1. stibnite antimony trisulfide in Pnma: r2SCAN meta-GGA cell length a 11.858 Å, b-axis length 3.845 Å, c 11.404 Å; vs observed: a = 11.32, b = 3.833, c = 11.233 Å (diffraction, on the paper's own axes)